DFT results

formula  symmetry  system  measured  theory  remark  result
orthorhombic GeSi2O6  C222  [001] axis strained uniaxially by -2%  -  rigid-ion Morse (force field)  -  ΔE vs. the undeformed cell 1.588 meV atom⁻¹; stress along the uniaxial loading direction (positive for tension) -1.655 GPa
cubic InCa  Pm-3m  -  -  DFT (LDA)  -  near-Fermi-level density of states (DOS, window half-width ≈ 0.2 eV) 0.469 states/eV per atom; average electron speed at the Fermi level 8.791 10⁵ m/s
tetragonal silica (SiO2)  I4/mmm  under an applied pressure of 9 GPa  SiO2 (P3221) at ambient pressure: volume 12.56 Å³/atom (diffraction)  SevenNet-0 (machine-learned potential)  -  volume per atom 17 Å³ per atom
gallium telluride (GaTe)  -  atomically thin sheet  -  rev-vdW-DF2  doubtful  orientationally averaged effective hole mass (harmonic average) 2.106 m0
tetragonal CoAgLaGe2  I-4m2  -  -  DFT (PBEsol)  -  enthalpy of formation -0.4 eV/atom
cubic perovskite BaRuO3  Pm-3m  +2% uniaxial strain along [111], other dimensions held  -  DFT (PBE)  doubtful  near-Fermi-level density of states (DOS, window half-width ≈ 0.2 eV) 0.492 states/eV per atom; largest local spin magnetic moment μ_spin 1.254 μB
monoclinic Ga2In2P2SbAs  Pm  ordering with Pm symmetry, 46% of pairs unlike  -  DFT (r2SCAN)  -  total energy with respect to the Pm configuration with 62% unlike-atom pairs 21.52 meV atom⁻¹
monoclinic W3Nb3C2N4  Cm  -  -  RPBE  doubtful: it includes the strain energy of another functional's geometry  enthalpy of formation -0.4 eV/atom
hexagonal HfSiC2  P63mc  constrained to the VSiC2 lattice  -  DFT (PBEsol)  -  mean nearest-neighbour (NN) spacing 1.847 Å; ⟨dNN⟩ (Hf site, 4-fold coordination) 2.017 Å
tetragonal CuTa  P4/nmm  -  -  DFT (LDA)  doubtful: it includes the strain energy of another functional's geometry  enthalpy of formation 0.2 eV/atom
rhombohedral Zr5C2N3  R-3m  -  -  PET-OMat-S (machine-learned potential)  -  bulk modulus K 229 GPa
layered hexagonal aluminum nitride  -  -  AlN (F-43m): smallest direct gap 5.93 eV (film, spectroscopic ellipsometry)  DFT (PBEsol)  -  calculated minimum vertical band gap 3.340 eV
R-phase bismuth ferrite  -  -  BiFeO3 (perovskite): saturation moment per atom 0.01 μB (in a saturating field, 5 K, weak ferromagnetism of canted antiferromagnet, epitaxial film, SQUID magnetometry)  DFT (r2SCAN)  not the ground state  net magnetization 1.0 μB/atom
WSiC2  Pm  +1% uniaxial strain along [010]  -  PW91  -  near-Fermi-level density of states (DOS, window half-width ≈ 0.4 eV) 0.355 states/eV per atom
rhombohedral TiAl2PbO6  R32  under an applied pressure of 6 GPa  -  CHGNet 0.3.0+D3(BJ) (machine-learned potential)  -  volume per atom 10 Å³ per atom
monoclinic Ti8CN3  P2/m  under an applied pressure of 12 GPa  -  DFT (PBEsol)  -  near-Fermi-level density of states (DOS, window half-width ≈ 0.4 eV) 0.511 states/eV per atom
rhombohedral antimony  R-3m  -  -  PET-OMAD-S (machine-learned potential)  -  frequency of the lowest Γ-point optical mode (negative values denote imaginary frequencies) 92.05 cm^-1
tetragonal titanyl bromide (TiOBr2)  P4/mmm  -  -  DFT (PBE)  -  volume per atom 25 Å³ per atom
tetragonal PbCdSe2  P4mm  -  -  rev-vdW-DF2  -  near-Fermi-level density of states (DOS, window half-width ≈ 0.2 eV) 0.174 states/eV per atom; average electron speed at the Fermi level 5.355 10⁵ m/s
monoclinic ZnMg2Si2  P2/c  -  -  RPBE  doubtful  near-Fermi-level density of states (DOS, window half-width ≈ 0.2 eV) 0.175 states/eV per atom
FePd  P63/mmc  -  -  DFT (PBE)  -  frequency of the lowest Γ-point optical mode (negative values denote imaginary frequencies) 60.72 cm^-1
orthorhombic Hf3Si3N8  Imm2  under an applied pressure of 4 GPa  -  DFT (LDA)  doubtful  orientationally averaged effective hole mass (harmonic average) 2.418 m0
trigonal NbSi5C6  P3m1  -  -  DFT (PBEsol)  -  near-Fermi-level density of states (DOS, window half-width ≈ 0.4 eV) 0.230 states/eV per atom
trigonal In2Li3  P-3m1  -  -  DFT (PBE)  doubtful  near-Fermi-level density of states (DOS, window half-width ≈ 0.2 eV) 0.319 states/eV per atom